First-principles data

At the WC level, TaRuIrCo (Pmmm) ([100] axis strained uniaxially by +0.8%) shows a N(E) within ~0.2 eV of E_F of 0.882 states/eV per atom and a mean Fermi speed of 3.838 10⁵ m/s.
At the DFT (r2SCAN) level, W2CoZn2O8 (C2/c) shows a largest local magnetic moment (spin contribution) of 2.600 Bohr magnetons.
According to DFT (PBEsol), cubic ZrO2 (remark: doubtful) has a Poisson's ratio ν_H in the Hill approximation of 0.310 and a longitudinal sound speed in the polycrystalline material of 7.997 km s⁻¹. In experiments on ZrO2 (Fm-3m), the Poisson's ratio is 0.31 (cubic, 298 K). In experiments on ZrO2 (phase not stated), the longitudinal speed of sound is 7020 m/s (ceramic, sample density 5.70 g/cm3).
According to DFT (PBE), BaCu3O4 (Cmmm) has a volume of 15 Å³ per atom. Experiment gives it a volume of 14.97 Å³/atom (diffraction).
According to DFT (PBE), RuCo2Cu (Imm2) has a net magnetic moment μ of 0.8 μB/atom.
According to DFT (PBEsol), ordered HgBr0.5I0.5 (I4mm) has a minimum optical phonon frequency ω_min at the Γ point (imaginary modes negative) of 26.35 cm⁻¹, an orientationally averaged electronic relative permittivity ε_r,∞ of 7.923, a directionally averaged long-wavelength refractive index of 2.815 and a linear birefringence (e-ray index minus o-ray index) of 1.045.
According to GFN1-xTB (tight binding), ordered In0.5Al0.5P0.5As0.5 (R3m) (-1% biaxial strain parallel to (0001)) (remark: without LO-TO splitting) has a maximum zone-center phonon frequency (no LO-TO splitting) of 399 cm⁻¹.
According to PBE+D3(BJ), SiC (P63/mmc) has a cell parameter a of 3.086 Å, a c of 7.696 Å, a ρ_calc of 2.098 g/cc, an avg. NN distance r_NN of 1.782 Å and a minimum nearest-neighbour distance for Si of 1.782 Å. In experiments on SiC (mixed 4H and 6H, P63mc), the density is 3.21 g/cm³ (ceramic, sintered with 1.5 wt% C added, about 0.6 wt% O in powder).
According to PET-OMat-S+D3(BJ) (machine-learned potential), vacancy-ordered double perovskite Cs2TiCl6 (remark: without LO-TO splitting) has a maximum zone-center phonon frequency (no LO-TO splitting) of 315 cm⁻¹.
At the DFT (PBEsol) level, β′-CdAg shows a bulk modulus B_0 of 98 GPa.
According to GLLB-SC, ordered Hf0.5Ti0.5O2 (P2/c) has a calculated minimum vertical band gap of 5.511 eV.
At the DFT (PBEsol) level, CdZrO3 (R3c) ([1-100] axis strained uniaxially by +1.5%) shows a conduction-band effective mass of 0.41 m₀.